{"compound": "orthorhombic YIr2B2", "space_group": "Fddd", "method": "MACE-MPA-0 (machine-learned potential)", "remark": "doubtful: it relaxed to a cell whose proportions differ from the given one's by over 8%", "volume [Å³ per atom]": 14.8, "experimental value": "volume = 14.40 Å³/atom (diffraction)"}
{"compound": "HfAu", "space_group": "P4/nmm", "method": "PBEsol", "volume [Å³ per atom]": 18.8}